First-principles data

| compound | space group | functional | remark | result | measured |
|---|---|---|---|---|---|
| TaCu2 | Fmmm | DFT-PBEsol | doubtful: it relaxed to a cell whose proportions differ from the given one's by over 8% | D(E) averaged from about 0.4 eV below to about 0.4 eV above EF 0.723 states/eV per atom | - |
| iron thiochromite | Fd-3m | DFT-PBEsol | - | D(E) averaged from about 0.4 eV below to about 0.4 eV above EF 0.518 states/eV per atom; spin polarisation near the Fermi level 78.37 %; highest spin moment of any atom 2.805 Bohr magnetons | ordered moment = 3.69 μB (for Fe, at 4 K, by neutron diffraction, on a powder) |